Within r²SCAN+rVV10, monoclinic In4BP3Sb2 in Cm, monoclinic is found to have a cell volume per atom of 25.4 Å³/atom. hexagonal LiTiNO in P-6m2, hexagonal was studied in LDA, where its cell volume per atom equals 9.7 Å³/atom. Within rVV10, H2InCl5 in P1 is found to have a cell volume per atom of 23.4 Å³/atom. Within r2SCAN, tetragonal sodium zinc arsenate in I-4, tetragonal (+1% uniaxial strain along [100]) is found to have a cell volume per atom of 14.2 Å³/atom. Within r²SCAN+D4, β-gallium(II) sulfide (started as P63/mmc) is found to have a cell volume per atom of 21.5 Å³/atom. As measured, GaS (P63/mmc) has a volume of 21.57 Å³/atom (diffraction). rhombohedral Cr4Te5Se3 in R3, rhombohedral was studied in PBEsol, where its cell volume per atom equals 20.9 Å³/atom. orthorhombic MgCdSSe in Pmc21, orthorhombic was studied in r2SCAN, where its cell volume per atom equals 25.7 Å³/atom. post-perovskite MgGeO3 in Cmcm (+0.5% biaxial strain in the (100) plane) was studied in PBEsol, where its cell volume per atom equals 9.3 Å³/atom. Measurements on unstrained MgGeO3 (C2/c) find a volume of 10.88 Å³/atom (293 K, diffraction).